First-principles data

(10-17) COTi₂ surface in R-3m by r2SCAN -> surface energy 1.81 J/m2
Al₃Hf in P4/mmm by r2SCAN -> shear modulus 92 GPa, Young's modulus 217 GPa
Li₃O₅Ti₂ in Immm by r2SCAN+U -> net magnetic moment 0.00 μB/atom
Tl2CdGeTe4 in I-42m by r2SCAN -> volume 32.9 Å³/atom; vs expt.: volume 31.08 Å³/atom (175 K, diffraction)